Crystal, Symmetry, System, Functional, Remark, Theoretical band gap [eV], measured
In4GaN5, I4/m, -, HSE06, -, 1.27, "Ga0.2In0.8N (alloy, P63mc): band gap = 0.98 eV (film, 10 K, photoluminescence)"
monoclinic Pt₆Mn₅Al, C2/m, -, HSEsol, not the ground state, 0.00, -
Y6SiC2I6, C2/m, -, HSE06+D3(BJ), -, 1.00, -
rhombohedral In₄Al₃P₆Sb, R3m, cell parameters taken from In₄Ga₃P₆Sb, r2SCAN+rVV10, -, 0.89, -
orthorhombic In₄AlP₂Sb₃, Imm2, cell parameters taken from In₄AlAs₂Sb₃, r2SCAN, -, 0.16, -
rhombohedral Nb₃Ru₄Al, R3̄m, cell parameters taken from Nb₃Ru₄In, PBEsol, -, 0.00, -
triclinic Ag₃BiO₄, P1, -, HSE06, -, 0.00, -
InNbP2O8, C2/m, at 9 GPa, LDA, -, 0.79, -
C6H14N4O4S2, P-1, -, rMS-RPBEl, -, 2.67, -
monoclinic Co₃Ni₃Ge₂Si₄, Pm, under an applied pressure of 4 GPa, PBEsol, -, 0.00, -
tetragonal Ti₄MoN₅, I4/mmm, -, SCAN+rVV10, -, 0.00, -
tetragonal BeCu₂GeS₄, I4̄, -, evGW@r2SCAN, -, 2.48, -
BaFe4O7, P63/m, -, vdW-DF, not the ground state, 0.00, -
monoclinic carbon tetrafluoride, C2/c, -, HSE06+D3, -, 11.81, -
tetragonal Fe₈Li₃ZnGe₄, I4/mmm, -, HSE06, doubtful: the cell isn't fully relaxed, 0.00, -
tetragonal Hf₄N₂O₅, I4cm, -, HSE06, -, 4.09, -
orthorhombic tantalum(V) nitride, Cmcm, strained +6.75% in shear between [001] and [010], LDA, -, 1.09, -
Al2TaNbO8, Cm, -1% biaxial strain in the (100) plane, revTPSS, -, 3.87, -
tetragonal Ti₄AgAl₅, P4/mmm, -, HSEsol, -, 0.00, -
Ga2Al3B3As8, P-6m2, -, HSE06+D3(BJ), -, 0.00, -
cubic LaNi₇O₁₂, Im3̄, under an applied pressure of 3 GPa, HSE06, -, 0.00, -
monoclinic BiTaS₄, P2/m, -, LDA (VWN), -, 0.00, -
cubic LaN₂, Fm3̄m, -, HSE06, -, 0.00, -
trigonal Zr₂TiS₄Se₂, P3m1, "ε_[112̄0] = +3%, uniaxial", N12-SX, -, 0.70, -
Sc4Pd5In, P4/mmm, -, HSE06, -, 0.00, -
orthorhombic zinc nitride, Fmmm, "ε_[001] = -2.4%, uniaxial", HSE06, doubtful, 0.28, "Zn3N2 (Ia-3): band gap = 0.99 eV (film, optical gaps extrapolated to remove the Moss-Burstein shift)"
monoclinic C₁₀H₁₀Br₆IN₂P, C2/m, -, r2SCAN+D3(BJ), -, 0.80, -
monoclinic C₁₂H₂₄MnN₆O₂S₄, P2₁/c, under an applied pressure of 4 GPa, HSE06+D3(BJ), -, 3.95, -
orthorhombic red lead, Pbam, "ε_[100] = +0.5%, uniaxial", PBEsol, -, 0.95, "unstrained Pb3O4 (red lead, P42/mbc): band gap = 2.14 eV"
ZnTiO3, I4/mcm, -, r2SCANh, -, 2.95, ZnTiO3 (R-3): band gap = 3.1 eV
trigonal Ga₃AlSe₃S, P3m1, "+1.5% biaxial strain parallel to (0001), zero out-of-plane strain", SCAN+rVV10, -, 1.31, -
monoclinic CoNiSi₂, P2₁/m, -, HSE06, -, 0.00, -